Computed values

AsS₂ (P3̄m1, no. 164)
functional: r²SCAN+D3(BJ)
a-axis lattice constant: 3.430 Å
c-axis lattice parameter: 5.842 Å
calculated density: 3.879 g/cm3
nearest-neighbor distance averaged over all atoms: 2.456 Å
mean nearest-neighbour (NN) distance of arsenic for a coordination number of 6: 2.456 Å

Hg4STe3 (R3m), Cd substituting for Hg (site 4 of 4), 1 in 16
functional: r²SCAN
a-axis lattice constant: 4.546 Å
c-axis lattice parameter: 44.42 Å
average bond length at the dopant site (4 nearest neighbors): 2.747 Å
relative variation of the volume per atom: -0.080 %

HfTaMn2 (P4/mmm), Sc substituting for Hf, 1 in 8
functional: r²SCAN
a-axis lattice constant: 3.088 Å
c-axis lattice parameter: 6.219 Å
average bond length at the dopant site (8 nearest neighbors): 2.746 Å
relative variation of the volume per atom: 0.069 %

CaNb2O6 (C2/m)
functional: PBEsol
a-axis lattice constant: 9.959 Å
unit-cell parameter b: 3.807 Å
c-axis lattice parameter: 7.205 Å

TiAl₂ (Cmmm, no. 65), silver on the titanium site, 12.5% Ag-doped
functional: r²SCAN
a-axis lattice constant: 3.937 Å
unit-cell parameter b: 12.06 Å
c-axis lattice parameter: 3.996 Å
average bond length at the dopant site (12 nearest neighbors): 2.841 Å
relative variation of the volume per atom: 0.607 %

MgTiTa₂O₈ (C2, no. 5)
functional: HSE06
a-axis lattice constant: 6.570 Å
unit-cell parameter b: 10.50 Å
c-axis lattice parameter: 4.835 Å

titanium monoxide (P6̄2m, no. 189), calcium on the titanium site (6-fold site), 1 of 18 replaced
functional: r²SCAN
a-axis lattice constant: 5.019 Å
c-axis lattice parameter: 2.883 Å
average bond length at the dopant site (6 nearest neighbors): 2.219 Å
relative variation of the volume per atom: 2.182 %

Mg₃Cd₃S₅Se (Pm, no. 6)
functional: r²SCAN
a-axis lattice constant: 7.109 Å
unit-cell parameter b: 4.111 Å
c-axis lattice parameter: 10.09 Å

Ru₃Ir₂ (P6̄m2, no. 187), manganese on the iridium site (site 2 of 2), 8.33% Mn-doped
functional: r²SCAN
a-axis lattice constant: 2.711 Å
c-axis lattice parameter: 21.47 Å
average bond length at the dopant site (12 nearest neighbors): 2.660 Å
relative variation of the volume per atom: -0.843 %

lutetium stannate (Fd3̄m, no. 227), cadmium on the lutetium site, 1 of 8 replaced
functional: r²SCAN
a-axis lattice constant: 10.32 Å
average bond length at the dopant site (8 nearest neighbors): 2.494 Å
relative variation of the volume per atom: 0.532 %

Ti₂Ag (I4/mmm, no. 139)
functional: r²SCAN
a-axis lattice constant: 2.942 Å
c-axis lattice parameter: 11.84 Å
measured: a = 2.96, c = 11.85 Å (MoSi2 type (C11b), converted to the accepted unit cell)

iridium(III) iodide (C2/m, no. 12)
functional: r²SCAN+rVV10
a-axis lattice constant: 6.824 Å
unit-cell parameter b: 11.82 Å
c-axis lattice parameter: 6.834 Å
calculated density: 7.259 g/cm3
nearest-neighbor distance averaged over all atoms: 2.670 Å
β (conventional cell): 108.0 deg
measured: a = 6.802, b = 11.791 Å (single crystal, 298 K, single-crystal X-ray diffraction, on the paper's own axes), density = 7.4 g/cm³ (monoclinic)

Ge₂Si₂C (Imm2, no. 44), aluminum on the silicon site (site 1 of 4), 1 of 20 replaced
functional: r²SCAN
a-axis lattice constant: 3.586 Å
unit-cell parameter b: 3.636 Å
c-axis lattice parameter: 26.12 Å
average bond length at the dopant site (4 nearest neighbors): 2.365 Å
relative variation of the volume per atom: 0.345 %

Y₂AuZn (P4/mmm, no. 123)
functional: r²SCAN
a-axis lattice constant: 3.595 Å
c-axis lattice parameter: 7.047 Å

Fe₄Pt₅Pd (P4/mmm, no. 123)
functional: r²SCAN
a-axis lattice constant: 2.735 Å
c-axis lattice parameter: 18.95 Å

Ni₃Pb (Pm3̄m, no. 221)
functional: r²SCAN
a-axis lattice constant: 3.764 Å
calculated density: 11.94 g/cm3
nearest-neighbor distance averaged over all atoms: 2.661 Å
mean nearest-neighbour (NN) distance of lead for a coordination number of 12: 2.661 Å